RbSbV₂O₆ in I4̄2m, under 9 GPa pressure by r²SCAN => relative volume variation -4.189 %
WC in P4/nmm by r²SCAN => V/N 10 Å^3/atom [expt.: WC (P-6m2): volume 10.32 Å³/atom (diffraction)]
KBa₂O₆I in R3̄ by vdW-DF-cx (remark: doubtful: the cell's symmetry or starting geometry may have kept it from a lower structure) => directionally averaged hole effective mass (harmonic mean) 2.574 m₀
LaInTeSe in Pm, keeping the LaAlTeSe lattice by HSE06 (remark: doubtful: a control may not isolate what it is meant to, or may not be quite as described) => theoretical Eg 0.5 eV
Sc2YAlN4 in Cm by r²SCAN => electron effective mass 0.35 m₀
CBr3F3Ge in C2/m by LDA => directionally averaged hole effective mass (harmonic mean) 1.563 m₀
SnHg₄SeTe₄ in Imm2 by r²SCAN+rVV10 => ΔHf -0.1 eV per atom
HfFeRhAl in F4̄3m by PBEsol => Hill-averaged Poisson ratio 0.270, longitudinal sound velocity vl (polycrystalline) 5.715 km/s, speed of sound (shear waves, polycrystal) 3.206 km/s, θD from the mean sound velocity 439.9 K
BaSrZrTaO₆ in P4/nmm by LDA => density of electronic states g(E) within roughly 0.4 eV on either side of the Fermi level 0.192 states/eV per atom
BeZnHg₃Te₅ in Pm, ε_biax = -2% in the (001) plane by PBEsol => V/N 30 Å^3/atom
SiF₄ in C2/c by r²SCAN+D3(BJ) => ΔHf -3.3 eV per atom
wurtzite CdTe in P63mc by Stillinger-Weber (force field) => V/N 34 Å^3/atom [expt.: CdTe (F-43m): volume 34.01 Å³/atom (diffraction)]
Zr3IrCoNiAl3 in P-62m by mBEEF => theoretical Eg 0.0 eV
VRh in P4/mmm by LDA => theoretical Eg 0.0 eV
Ti₃Nb₂Cr₂ in C2/m by r²SCAN-L => density of electronic states g(E) within roughly 0.2 eV on either side of the Fermi level 1.364 states/eV per atom
Ag2Li2TiS4 in I-42m by PBEsol => V/N 20 Å^3/atom
baddeleyite-type HfO₂, +1.5% shear deformation between [010] and [001] by r²SCAN => theoretical Eg 4.6 eV [expt.: unstrained HfO2 (monoclinic, P21/c): band gap 5.8 eV]
CoPd3In2 in Cm by r²SCAN => density of electronic states g(E) within roughly 0.4 eV on either side of the Fermi level 0.452 states/eV per atom, spin polarisation of the electronic states near the Fermi level -21.28 %, largest single-site spin moment (m_max) 1.823 Bohr magnetons
Zr₄Ga₂S in C2/m by PET-OMat-S (machine-learned potential) => ΔHf -0.9 eV per atom
Rb₃TaSe₄ in I4̄3m by r²SCAN => ΔHf -1.3 eV per atom
Y₅ScGa₂O₂ in Amm2, +3% shear deformation between [010] and [100] by r²SCAN => density of electronic states g(E) within roughly 0.2 eV on either side of the Fermi level 0.686 states/eV per atom, strain energy per atom 3.178 meV per atom, shear stress 1.664 GPa
ordered GaTe₀.₆₂₅Se₀.₃₇₅ in Pm, Pm ordering, 53% unlike pairs by HSE06+D3 => V/N 29 Å^3/atom
Ti₃TaCoAl₅ in P4mm by r²SCAN => cell length a 2.810 Å, c 19.21 Å, theoretical density 5.675 g cm⁻³, average nearest-neighbor distance 2.699 Å
ScCu₂Zn in Pm3̄m by r²SCAN => V/N 15 Å^3/atom
rock-salt TaC in Fm-3m, -1.2% biaxial strain in the (111) plane by GW (G0W0@PBEsol) => density of electronic states g(E) within roughly 0.2 eV on either side of the Fermi level 0.288 states/eV per atom, average electron speed at the Fermi level 10.39 10⁵ m/s
NiAg₂Cu₄ in R3m, under 5 GPa pressure by r²SCAN => density of electronic states g(E) within roughly 0.2 eV on either side of the Fermi level 0.391 states/eV per atom, spin polarisation of the electronic states near the Fermi level -24.09 %, largest single-site spin moment (m_max) 0.484 Bohr magnetons
In5AgCu in I4mm by MACE-MPA-0 (machine-learned potential) => ΔHf 0.0 eV per atom
ZrWTi2Si4 in Pmmm by r²SCAN => density of electronic states g(E) within roughly 0.2 eV on either side of the Fermi level 0.575 states/eV per atom
AgCuIn₂Te₄ in I4̄ by r²SCAN0 => theoretical Eg 1.7 eV
Ti2AgAl3 in P63/mmc by SCAN => magnetic moment per atom 0.3 μB/atom
Ag₂CuAu₉ in C2/m by PET-OMat-S (machine-learned potential) => ΔHf 0.0 eV per atom
HoIr₃Cu₂ in P6/mmm, keeping the HoCo₃Cu₂ lattice by PBEsol+SOC => magnetic moment per atom 0.6 μB/atom